DFT results

At the PBEsol level, CdCa3 [#221] shows a lowest optical phonon at the zone centre (negative if imaginary) of 66.83 cm⁻¹. According to PBEsol, MoInO4F [#12] (+1.5% axial strain in the [001] direction) has a lowest optical phonon at the zone centre (negative if imaginary) of 23.55 cm⁻¹, a mean electronic relative permittivity of 3.018 and a long-wavelength refractive index (mean over directions) of 1.737. At the PBEsol level, NiCuTa [#194] shows an energy of formation of -0.08 eV per atom. At the PBEsol level, AuGaTe2 [I-42d] shows a lowest optical phonon at the zone centre (negative if imaginary) of 23.88 cm⁻¹. At the PBEsol level, GaPtBa [#194] shows an energy of formation of -0.73 eV per atom. According to GLLB-SC, Cd3BeSe2Te2 [#35] has a calculated band gap of 1.77 eV. According to optB88-vdW, PtTiSSe3 [#156] has a density of states within about 0.2 eV of the Fermi level of 0.292 states/eV per atom. According to PET-OMAD-S (machine-learned potential), SrGeTeO6 [#149] has a volume of 13.8 Å³ per atom. When it is measured, the volume is 13.34 Å³/atom (diffraction). At the LDA level, B2 RuV [#221] (+4.5% [111] uniaxial strain, lateral dimensions fixed) shows a calculated band gap of 0.00 eV. As measured, unstrained RuV (CsCl type, Pm-3m) has a band gap of 0 eV (a metal, no gap). According to r²SCAN, Zr2O [#164] has a bulk modulus of 172 GPa. According to r²SCAN, GaAl4 [#87] has a lowest optical phonon at the zone centre (negative if imaginary) of 149.1 cm⁻¹. According to r²SCAN, LiO8 [#5] (under biaxial strain of -1.6% in the (001) plane) has a calculated band gap of 0.00 eV. According to PBEsol, Sn2Na4Se3STe2 [#1] has an elastic Debye temperature of 119.2 K. According to PET-MAD-S 1.6 (machine-learned potential), rock-salt gallium(II) telluride [#225] (+6.75% [001]/[110] shear strain) has a lowest optical phonon at the zone centre (negative if imaginary) of 57.90 cm⁻¹. At the PET-MAD-S 1.6 (machine-learned potential) level, ZnGa4P4S [R3m] shows an elastic constant C44 of 40.61 GPa, a Poisson's ratio (Hill average) of 0.247, a longitudinal speed of sound in a polycrystal of 5.791 km/s, a transverse speed of sound in a polycrystal of 3.357 km/s and an elastic Debye temperature of 407.8 K. According to PBEsol, YHfZn2 [P4/mmm] has a density of states within about 0.2 eV of the Fermi level of 0.772 states/eV per atom, a mean Fermi velocity of 2.386 10⁵ m/s, a shear modulus (Hill average) of 41.79 GPa, a Young's modulus (Hill average) of 108.9 GPa, an elastic constant C11 of 117.8 GPa and an elastic constant C12 of 79.08 GPa. At the HSE06 level, Ga2Cu2SeTe3 [#5] shows a calculated band gap of 1.30 eV. At the r²SCAN level, B2AsP [#115] shows a shear modulus (Hill average) of 154.3 GPa, a Young's modulus (Hill average) of 348.2 GPa, an elastic constant C11 of 377.0 GPa, an elastic constant C12 of 20.92 GPa and an elastic constant C13 of 71.22 GPa. At the PBEsol level, Ag2CaSe2 [#164] shows an energy of formation of -0.83 eV per atom. According to PBEsol, BaAl2Se2Te2 [Cccm] (-2% uniaxial strain along [100]) has an energy relative to the unstrained cell of 2.476 meV/atom and a uniaxial stress, positive in tension of -1.260 GPa. According to PET-OMAD-S (machine-learned potential), AlNb2Ta [#123] (remark: without LO-TO splitting) has a top optical phonon of 291 cm⁻¹. At the AM05 level, Sc2PdZn [P4/mmm] shows a density of states within about 0.4 eV of the Fermi level of 0.739 states/eV per atom. According to vdW-DF3-opt1, Mo3TiS2Se6 [#156] (under biaxial strain of -3% in the (0001) plane) has a density of states within about 0.4 eV of the Fermi level of 0.202 states/eV per atom. According to rMS-RPBEl, Al2Ag2Se3S [#5] (remark: doubtful) has a hole mass (harmonic mean over directions) of 0.573 m_e. According to PBEsol, KZrF5 [Immm] (-0.5% biaxial strain in the (001) plane) (remark: without LO-TO splitting) has a top optical phonon of 591 cm⁻¹. According to HSE06, BiSnIn2Cu [#156] (remark: without LO-TO splitting) has a top optical phonon of 154 cm⁻¹. At the HSE06 level, CdMgS2 [#160] shows a calculated smallest direct gap of 2.795 eV. At the r²SCAN level, Na2Cs2SeTe [#99] shows a calculated band gap of 2.57 eV. According to HSE06, SrGe2Te3 [P-3m1] has a calculated band gap of 1.57 eV. At the HSE06 level, Sr5Sb2OTe [#123] shows a bulk modulus of 40 GPa. According to r²SCAN, 2H-silver aluminum oxide has a calculated smallest direct gap of 3.014 eV. According to PBEsol, SnSi3 [#160] has an energy of formation of 0.13 eV per atom.